Calculated properties

- rutile SnO2, -0.8% biaxial strain in the (001) plane: PBEsol on HSE06 bands + SOC orientation-averaged electron mobility at room temperature 335.6 cm²/(V s), mean mobility of electrons parallel to the strained plane at room temperature 286.4 cm²/(V s), mobility of electrons along the normal to the strained plane at room temperature 433.8 cm²/(V s) [experiment: unstrained SnO2 (cassiterite, P42/mnm): electron mobility 255 cm²/(V s) (lattice mobility)]
- B3 ZnO, at 6 GPa: PBEsol on HSE06 bands + SOC orientation-averaged electron mobility at room temperature 257.7 cm²/(V s) [experiment: ZnO (wurtzite, P63mc) at ambient pressure: electron mobility 200 cm²/(V s) (bulk)]
- AlBaGeH (P3m1, trigonal), at 4 GPa: PBEsol on HSE06 bands + SOC orientation-averaged electron mobility at room temperature 193.4 cm²/(V s), mobility of electrons within the basal plane at room temperature 246.1 cm²/(V s), electron mobility (∥ c, 300 K) 88.13 cm²/(V s), hole mobility at room temperature averaged over x, y and z 213.8 cm²/(V s), hole mobility perpendicular to the c axis at room temperature 264.4 cm²/(V s), c-axis hole mobility at room temperature 112.5 cm²/(V s)
- c-BP: PBEsol on HSE06 bands + SOC orientation-averaged electron mobility at room temperature 1391 cm²/(V s), hole mobility at room temperature averaged over x, y and z 1011 cm²/(V s) [experiment: electron mobility 40 cm²/(V s) (zincblende, 300 K, approximate), hole mobility 500 cm²/(V s) (1e+18 carriers per cm³, 295 K)]
- AlInSc2N4 (R3m, rhombohedral): PBEsol on HSE06 bands + SOC orientation-averaged electron mobility at room temperature 226.8 cm²/(V s), mobility of electrons within the basal plane at room temperature 253.5 cm²/(V s), electron mobility (∥ c, 300 K) 173.3 cm²/(V s), hole mobility at room temperature averaged over x, y and z 111.8 cm²/(V s), hole mobility perpendicular to the c axis at room temperature 68.72 cm²/(V s), c-axis hole mobility at room temperature 197.9 cm²/(V s)
- MgZnO2 (R3m), +2.25% uniaxial strain along [11-20]: PBEsol on HSE06 bands + SOC orientation-averaged electron mobility at room temperature 203.9 cm²/(V s), electron mobility μe in the loading direction at room temperature 215.8 cm²/(V s), mean electron mobility transverse to the applied stress at room temperature 197.9 cm²/(V s)
- lonsdaleite (C): PBEsol on HSE06 bands + SOC orientation-averaged electron mobility at room temperature 21070 cm²/(V s), mobility of electrons within the basal plane at room temperature 15790 cm²/(V s), electron mobility (∥ c, 300 K) 31620 cm²/(V s), hole mobility at room temperature averaged over x, y and z 6879 cm²/(V s), hole mobility perpendicular to the c axis at room temperature 6856 cm²/(V s), c-axis hole mobility at room temperature 6925 cm²/(V s) [experiment: C (Fd-3m): hole mobility 2100 cm²/(V s) (295 K, Hall mobility); C (diamond, Fd-3m): electron mobility 0.18 m²/(V s), or 1800 cm²/(V s) (low field); C (graphite, P63/mmc): electron mobility 20000 cm²/(V s) (in the basal plane), electron mobility 100 cm²/(V s) (along c, 300 K), hole mobility 15000 cm²/(V s) (in the basal plane, 298 K), hole mobility 90 cm²/(V s) (along c, 300 K)]
- YKS2 (R-3m, rhombohedral): PBEsol on HSE06 bands + SOC orientation-averaged electron mobility at room temperature 35.20 cm²/(V s), mobility of electrons within the basal plane at room temperature 38.77 cm²/(V s), electron mobility (∥ c, 300 K) 28.07 cm²/(V s)